First-principles data

| Crystal | Symmetry | System | experiment | Method | Cell volume per atom [Å^3/atom] |
|---|---|---|---|---|---|
| ThCuSi | P6$_{3}$/mmc | - | - | r2SCAN | 20.2 |
| NaSnP | P63mc | - | - | r2SCAN | 25.5 |
| NaCaAu2P2 | P-3m1 | - | - | r2SCAN | 21.0 |
| Ti$_{2}$InB$_{2}$ | P$\bar{6}$m2 | - | - | r²SCAN+rVV10 | 12.8 |
| Cu2AgAu7AlO2 | P3m1 | - | - | r²SCAN+rVV10 | 14.6 |
| Ru$_{3}$P$_{2}$ | Pn$\bar{3}$m | - | - | r2SCAN | 15.7 |
| Sc$_{2}$H$_{2}$O | P$\bar{3}$m1 | - | - | r2SCAN | 9.6 |
| Zr$_{5}$Ga$_{4}$ | P6$_{3}$/mcm | - | - | r2SCAN | 19.4 |
| Sr2ScTaO6 | I4/m | - | - | r2SCAN | 13.1 |
| In$_{3}$AsSe$_{3}$ | Cm | - | - | r²SCAN+rVV10 | 28.5 |
| KBaP | Pnma | - | - | r²SCAN+rVV10 | 32.5 |
| VGa$_{3}$ | I4/mmm | - | - | PBE | 14.9 |
| NbP | Fm$\bar{3}$m | - | - | r²SCAN+rVV10 | 16.1 |
| ScIrSn$_{4}$ | P4/nbm | - | - | r2SCAN | 22.3 |
| 1T-CoTe$_{2}$ | - | no spin | CoTe2 (Pnnm): volume = 21.60 Å³/atom (diffraction) | r²SCAN+rVV10 | 22.5 |
| Th$_{2}$PNF$_{2}$ | P4/nmm | - | - | r2SCAN | 17.5 |
| NaZnPS$_{4}$ | I$\bar{4}$ | - | - | HSE06 | 24.4 |
| GeBr$_{2}$ | P$\bar{3}$m1 | - | GeBr2 (P21/c): volume = 30.49 Å³/atom (diffraction) | r²SCAN+rVV10 | 29.1 |
| Rb$_{3}$Lu$_{2}$(PO$_{4}$)$_{3}$ | C2/c | - | - | r2SCAN | 15.3 |
| IrSBr | Pmmn | - | - | r²SCAN+rVV10 | 21.9 |
| Y$_{3}$Pd$_{4}$Cu$_{4}$Sb$_{4}$ | P$\bar{4}$3m | - | - | r2SCAN | 19.2 |
| Y2RhGeH3 | Amm2 | - | - | r2SCAN | 13.6 |
| Na$_{2}$BaSn | Pmmn | - | - | r2SCAN | 36.0 |
| YCd$_{2}$SbO$_{6}$ | R3 | - | - | r2SCAN | 13.2 |